DFT results

Compound & Symmetry & Case & Method & Remark & Result & expt. \\
\hline
monoclinic Sr$_{2}$CaP$_{4}$ & Cc & Ca$_\text{i}^{0}$ center, 28-atom cell & DFT-r2SCAN & - & computed maximum gap around the Fermi energy 0.475 eV; computed HOMO-LUMO gap 0.475 eV & - \\
tetragonal Fe$_{2}$PtNi(100) slab & I4/mmm & 7.3 Å film & EAM (force field) & - & surface energy σ 2.30 J/m2 & - \\
tetragonal BaRh$_{2}$GeP(100) slab & I4mm & 4.0 Å film & DFT-PBEsol & - & work function 4.22 eV & - \\
monoclinic Hf$_{3}$NbV$_{8}$ & Cm & Vac$_\text{Hf}^{0}$ center (next to 3 Hf, 1 Nb and 12 V), 36-atom cell & DFT-PBEsol & doubtful: it relaxed to a cell whose proportions differ from the given one's by over 8% & mean density of states in a window of roughly ±0.4 eV centred on E$_{F}$ 1.494 states/eV per atom & - \\
orthorhombic ordered Ti$_{5}$Ge$_{1.5}$Si$_{1.5}$ & Amm2 & - & r2SCAN+SOC & - & mean density of states in a window of roughly ±0.4 eV centred on E$_{F}$ 0.652 states/eV per atom & - \\
tetragonal Ti$_{2}$Ir$_{2}$Co$_{2}$ZnGa & P$\bar{4}$m2 & - & PBEsol+DMFT & - & maximum long-time d-shell magnetic moment in the paramagnetic phase 0.443 Bohr magnetons; maximum equal-time d-shell moment 1.560 Bohr magnetons & - \\
FeNi2 & P-62m & - & PET-OMat-S (machine-learned potential) & - & single-crystal elastic constant C44 41.44 GPa; Poisson's ratio (Hill) 0.332; v$_{L}$ (polycrystal) 5.761 km/s; polycrystalline transverse sound velocity 2.890 km/s; Debye temperature from elastic wave velocities 431.8 K & - \\
LiSeAsS & Cm & Si substituting for As, 1 in 8 & DFT-HSE06 & - & computed HOMO-LUMO gap 0.000 eV & - \\
CrPS$_{3}$Te & - & atomically thin sheet & DFT-HSE06 & - & conduction band minimum below the vacuum level 4.69 eV & - \\
HfSn2S3Se3 & - & Pb substituting for Sn (next to 4 S and 2 Se) in a sheet, 10% Pb & HISS & - & computed maximum gap around the Fermi energy 1.395 eV; computed HOMO-LUMO gap 1.395 eV & - \\
Rb2KPdF6 & I4/m & neutral F vacancy (2-fold site), 30-atom cell, from the pure elements & PET-MAD-S 1.6 (machine-learned potential) & - & defect formation enthalpy ΔH$_{f}$ 2.93 eV & - \\
monoclinic CaIn$_{2}$Te$_{2}$S$_{2}$ & C2 & - & PET-MAD-S 1.6+D3(BJ) (machine-learned potential) & - & frequency of the highest optical mode at Γ in the computed cell 314.1 cm-1 & - \\
chalcopyrite CdGeAs$_{2}$ & I$\bar{4}$2d & Cr$_\text{Ge}$ center, 12.5% Cr & PBEsol+DMFT & - & maximum long-time d-shell magnetic moment in the paramagnetic phase 2.729 Bohr magnetons; maximum equal-time d-shell moment 3.111 Bohr magnetons & - \\
Tl2PdHg2Cl8 & C2/m & Cd substituting for Tl, 1 in 4 & DFT-HSE06 & doubtful & net spin magnetisation per cell 1 Bohr magnetons; largest single-site spin moment (m$_{max}$) 0.684 Bohr magnetons & - \\
monoclinic Ti$_{2}$Nb$_{3}$N$_{5}$(010) slab & C2/m & 8.6 Å film & DFT-HSE06 & - & computed band gap 0.00 eV & - \\
hexagonal V$_{3}$C$_{2}$Si & P6$_{3}$/mmc & Vac$_\text{C}^{0}$ center, 48-atom cell, from the pure elements & DFT-HSE06 & doubtful: it includes the strain energy of another functional's geometry & defect formation enthalpy ΔH$_{f}$ 0.65 eV & - \\
tetragonal RhPtAg & P4/nmm & Ni$_\text{Pt}$ center, 12.5% Ni & AM05 & - & mean density of states in a window of roughly ±0.4 eV centred on E$_{F}$ 1.007 states/eV per atom & - \\
tetragonal Hf$_{4}$Rh$_{3}$Zn & I4/mmm & - & SevenNet-l3i5 (machine-learned potential) & without LO-TO splitting & highest phonon wavenumber at q = 0 (without LO–TO splitting) 156 cm-1 & - \\
triclinic SrCa$_{2}$CuF$_{8}$ & P$\bar{1}$ & Cu$_\text{i}^{0}$ center, 36-atom cell, from the pure elements & DFT-PBEsol & - & defect formation enthalpy ΔH$_{f}$ 1.11 eV & - \\
perovskite BaSnO$_{3}$ & - & - & rigid-ion Morse (force field) & - & V/N 14.0 Å^3/atom & volume 13.87 Å³/atom (diffraction) \\
monoclinic HfZrO & P2/m & - & SCAN+rVV10 & doubtful: it includes the strain energy of another functional's geometry & excess enthalpy over a mechanical mixture of Pnnm Zr$_{2}$O and Pnnm Hf$_{2}$O 4.919 meV per atom & - \\
monoclinic Mg$_{2}$PdAu$_{8}$(110) slab & C2/m & 3.9 Å film & DFT-r2SCAN & doubtful: the cells may differ in a second way, such as a distortion that only some of them made, so their differences needn't come from the stated change & avg. NN distance r$_{NN}$ 2.670 Å; z$_{max}$ − z$_{min}$ of the slab's atomic positions 2.606 Å; minimum interatomic distance 2.649 Å & - \\
hexagonal Au$_{2}$Sb(11$\bar{2}$0) slab & P6$_{3}$/mmc & 4.2 Å film & PET-OMAD-S (machine-learned potential) & - & surface energy σ 0.51 J/m2 & - \\
monoclinic MnCoNi$_{6}$ & C2/m & V$_\text{Co}^{0}$ center, 32-atom cell & DFT-HSE06 & - & mean density of states in a window of roughly ±0.4 eV centred on E$_{F}$ 0.289 states/eV per atom; spin polarization near the Fermi level -24.67 %; largest single-site spin moment (m$_{max}$) 3.932 Bohr magnetons & - \\